PET-OMat-S (machine-learned potential) predicts that RhGe (rhodium monogermanide) in #62 has a cell volume per atom of 15.5 Å^3/atom. Experimentally, RhGe (Pnma) has a volume of 15.01 Å³/atom (diffraction). MACE-MPA-0 (machine-learned potential) gives the YTiGe(1 0 0) surface in #129 (t_film = 8.0 Å) a surface energy σ of 1.43 J/m². HSE06 predicts that a neutral Al-on-Se antisite in Al2SeS in P-6m2 (32-atom cell) has a theoretical energy of the lowest unoccupied state relative to the highest occupied state of 0.111 eV and a maximum spin magnetic moment on a single atom of 0.060 μ_B. PBE gives the (010) surface of Ba2AlAs in Amm2 (10.2 Å film) a mean distance to the closest neighbouring atom of 3.008 Å, a separation of the film's two opposite outermost atomic planes of 7.935 Å and a shortest interatomic distance of 2.607 Å. PET-OMat-S (machine-learned potential) gives the chalcopyrite copper thiogallate(1 1 0) surface (t_film = 7.5 Å) a surface energy σ of 0.42 J/m². PBE+D3(BJ) gives a 2D sheet of HfSSe in #156 (2 monolayers) a harmonic mean of the directional hole effective masses of 0.210 m_0. rev-vdW-DF2 gives a 2D sheet of α-germanium(II) selenide in #62 (1L) an electron affinity χ of 3.54 eV. Measurements on GeSe (Pnma) find an electron affinity of 4.27 eV (ionisation energy less the band gap). PBE predicts that Ga substituting for Sn in AuCuSnBi in P3m1 (1 in 9) has a substitution energy E_sub of 0.18 eV. LDA predicts that the delta-titanium(II) hydride(1 1 0) surface in #225 (t_film = 14.1 Å) has an E_vac − E_F of 3.53 eV. PBE gives the (110) surface of B2 CoAl in Pm-3m (6.0 Å film) an E_vac − E_F of 4.80 eV. LAK predicts that a bismuth dopant on a germanium site (site 1 of 2) in ordered Si2.5Ge1.5C in #5 (site fraction 1/9) (remark: doubtful: it includes the strain energy of another functional's geometry) has a substitution energy E_sub of 2.49 eV. PBEsol+D3(BJ) gives the CsBaI3(0 1 0) surface in #62 (t_film = 10.5 Å) (remark: doubtful: it includes the strain energy of another functional's geometry) a surface energy σ of 0.31 J/m².